{"compound": "ZrGeO4 (zirconium orthogermanate)", "space_group": "Pmn21, No. 31", "method": "HSE06", "calculated direct band gap [eV]": 3.780}
{"compound": "LiYSe2", "space_group": "I41/amd, No. 141", "method": "r2SCAN", "calculated direct band gap [eV]": 2.013}
{"compound": "SnHfO3", "space_group": "R3m, No. 160", "system": "-4.5% (0001) biaxial strain", "method": "DD-r2SCANH", "calculated direct band gap [eV]": 4.276}
{"compound": "MgCd4S2Se3", "space_group": "Imm2", "system": "+1.5% biaxial strain in the (001) plane", "method": "r2SCAN0", "remark": "doubtful: the k-mesh, or the interpolation on it, may be too coarse", "calculated direct band gap [eV]": 2.861}
{"compound": "NaGaH4 (sodium tetrahydridogallate)", "space_group": "Cmcm, No. 63", "method": "r2SCAN", "calculated direct band gap [eV]": 5.550}
{"compound": "tetragonal silicon(IV) sulfide", "system": "+2.25% strain along [110], no Poisson relaxation", "method": "HSE06", "calculated direct band gap [eV]": 4.461}
{"compound": "Na2LaScSeS3", "space_group": "Pm, No. 6", "system": "-1% (010) biaxial strain", "method": "HSE06", "calculated direct band gap [eV]": 2.816, "ΔE vs. the undeformed cell [meV per atom]": 1.381, "average in-plane stress (tensile positive) [GPa]": -0.951}
{"compound": "Zn2Y2Cu2As3P", "space_group": "Cm, No. 8", "system": "-2% (001) biaxial strain", "method": "HSE06", "calculated direct band gap [eV]": 0.230, "ΔE vs. the undeformed cell [meV per atom]": 6.965, "average in-plane stress (tensile positive) [GPa]": -3.031}
{"compound": "RbMg4P2As", "space_group": "P4/mmm, No. 123", "system": "+3.6% strain along [100], no Poisson relaxation", "method": "r2SCAN", "calculated direct band gap [eV]": 1.806}
{"compound": "α-PbO2-type titanium(IV) oxide", "system": "-0.5% (001) biaxial strain", "method": "HSE06", "calculated direct band gap [eV]": 4.234, "lab value": "unstrained TiO2 (anatase, I41/amd): smallest direct gap = 3.5 eV"}
{"compound": "Y2S3", "space_group": "C2/m", "method": "PBEsol", "calculated direct band gap [eV]": 1.811, "lab value": "Y2S3 (monoclinic, P21/m): band gap = 2.58 eV"}
{"compound": "rock-salt MgS", "space_group": "Fm-3m", "method": "r2SCAN+D3(BJ)", "calculated direct band gap [eV]": 4.804}
{"compound": "Cs4Ca2Te3S", "space_group": "Cm, No. 8", "system": "sheared by +3% between the [001] and [010] axes", "method": "HSE06", "calculated direct band gap [eV]": 3.252}
{"compound": "MgHfN2", "space_group": "R-3m, No. 166", "method": "r2SCANh", "calculated direct band gap [eV]": 3.488}
{"compound": "AlB2PAs2", "space_group": "Imm2, No. 44", "system": "+3.6% uniaxial strain parallel to [010]", "method": "HSE06", "calculated direct band gap [eV]": 1.753, "ΔE vs. the undeformed cell [meV per atom]": 13.90, "longitudinal stress in uniaxial tension (+) or compression (−) [GPa]": 7.801}
{"compound": "Li2TlGaSe4", "space_group": "I-4, No. 82", "method": "evGW0@r2SCAN", "calculated direct band gap [eV]": 2.652}
{"compound": "AlBN2", "space_group": "P-4m2, No. 115", "system": "10 GPa", "method": "HSE06", "calculated direct band gap [eV]": 4.481}
{"compound": "Li2AgAsS4", "space_group": "I-42m, No. 121", "system": "+1.5% (100) biaxial strain", "method": "MS2", "calculated direct band gap [eV]": 2.184}
{"compound": "zircon scandium orthovanadate", "system": "2 GPa", "method": "PBEsol", "calculated direct band gap [eV]": 2.625, "lab value": "ScVO4 (I41/amd) at ambient pressure: optical gap = 3.49 eV (77 K, lowest band of the luminescence excitation spectrum)"}
{"compound": "V2MoO8", "space_group": "Cmm2, No. 35", "system": "-0.75% uniaxial strain parallel to [010]", "method": "TASK", "calculated direct band gap [eV]": 2.027}
{"compound": "Hf2TiGeC4", "space_group": "P3m1", "system": "on the lattice of Hf2TiSiC4", "method": "mTASK", "calculated direct band gap [eV]": 1.791}
{"compound": "ordered AlP0.5Sb0.5", "space_group": "P3m1, No. 156", "method": "HSE06", "calculated direct band gap [eV]": 0.933}
{"compound": "Zn3S2Te", "space_group": "P3m1, No. 156", "system": "-0.5% (0001) biaxial strain", "method": "HSE06", "calculated direct band gap [eV]": 1.243}
{"compound": "Mg4ZnCdS6", "space_group": "C2/m, No. 12", "system": "5 GPa", "method": "PBEsol+D3(BJ)", "calculated direct band gap [eV]": 1.615}
{"compound": "YZnAsO", "space_group": "P4/nmm, No. 129", "method": "DD-PBE0", "calculated direct band gap [eV]": 1.788, "lab value": "band gap = 1.9 eV (optical)"}
{"compound": "HgZn3S4", "space_group": "Cm", "system": "at 1.5 GPa", "method": "HSE06", "calculated direct band gap [eV]": 2.306}
{"compound": "ZrPtO4", "space_group": "I41md, No. 109", "method": "HSEsol", "calculated direct band gap [eV]": 2.810, "harmonic average of the effective mass of holes over crystal directions [m0]": 1.467, "G_VRH [GPa]": 89.04, "aggregate Young's modulus Y (VRH) [GPa]": 239.4, "elastic stiffness c11 [GPa]": 487.0, "elastic stiffness c12 [GPa]": 27.00}
{"compound": "LiHfNO", "space_group": "Pmmn, No. 59", "system": "lattice fixed to that of LiTiNO", "method": "HSE06", "calculated direct band gap [eV]": 2.252}
{"compound": "K2CaIBr3", "space_group": "Cm, No. 8", "system": "+1% uniaxial strain parallel to [010]", "method": "SCAN", "calculated direct band gap [eV]": 4.226}
{"compound": "IBr (iodine(I) bromide)", "space_group": "P21/c, No. 14", "system": "1 GPa", "method": "HSE06+D3(BJ)", "remark": "doubtful: it relaxed to a cell whose proportions differ from the given one's by over 8%", "calculated direct band gap [eV]": 2.686}
{"compound": "ordered Ba0.75Ca0.25Te", "space_group": "Cmmm, No. 65", "method": "HSE06", "calculated direct band gap [eV]": 2.292}
{"compound": "Sb4Se3", "space_group": "Pnma", "method": "N12-SX", "calculated direct band gap [eV]": 1.965}